Q: What does PET-OMat-S (machine-learned potential) give for ordered Al0.5Ga0.5N in P3m1 (3:3 superlattice)?
A: The volume is 11.2 Å³ per atom.

Q: What does DFT-PBE give for ordered Hf0.5Ti0.5W0.5Mo0.5Si2 in Pm (2:2 superlattice)?
A: The volume is 15.5 Å³ per atom.

Q: What does MACE-MPA-0 (machine-learned potential) give for hafnium tin selenide (HfSn3Se8) in R-3m?
A: The volume is 28.1 Å³ per atom.

Task: estimate the MACE-MPA-0 (machine-learned potential) result for In2NAs in P3m1.
Answer: volume 21.9 Å³ per atom

Q: What does DFT-PBEsol give for CsRbAu2Te2 in Pmm2 (1 + 1 superlattice)?
A: The volume is 37.1 Å³ per atom.

Task: estimate the SevenNet-0 (machine-learned potential) result for barium lead tin oxide (BaPbSn2O6) in P4/mmm.
Answer: volume 14.4 Å³ per atom

Task: estimate the PET-MAD-S 1.6 (machine-learned potential) result for ordered In0.5Ga0.5Sb in P3m1 (3:3 superlattice).
Answer: volume 32.0 Å³ per atom

Q: What does rev-vdW-DF2 give for PdBrCl in Cc (1:1 superlattice)?
A: The volume is 25.4 Å³ per atom.

Task: estimate the r²SCAN+rVV10 result for LuZr in P-6m2 (1 + 1 superlattice).
Answer: volume 25.5 Å³ per atom

Task: estimate the DFT-PBE result for ordered Ga0.75Al0.25P0.5Sb0.25As0.25 in Cm (3:3 superlattice).
Answer: volume 23.6 Å³ per atom

Task: estimate the rev-vdW-DF2 result for Sn2Ge2TeSSe2 in Pm (3 + 3 superlattice).
Answer: volume 26.0 Å³ per atom

Experiment gives Si (Fd-3m) a volume of 20.02 Å³/atom (diffraction).
Task: estimate the Tersoff (force field) result for c-Si.
Answer: volume 20.0 Å³ per atom

In the lab, Pt (Fm-3m) shows a volume of 15.08 Å³/atom (diffraction).
Task: estimate the DFT-PBEsol result for Pt in Fm-3m.
Answer: volume 15.0 Å³ per atom

Task: estimate the DFT-PBE result for Ta2CN in P-6m2 (4 + 4 superlattice).
Answer: volume 11.3 Å³ per atom

Task: estimate the DFT-PBEsol result for Li2HfTa intermetallic in Pmm2.
Answer: volume 18.4 Å³ per atom

Q: What does DFT-PBEsol give for CuNiMnIn intermetallic in P4/mmm (2:2 superlattice)?
A: The volume is 13.7 Å³ per atom.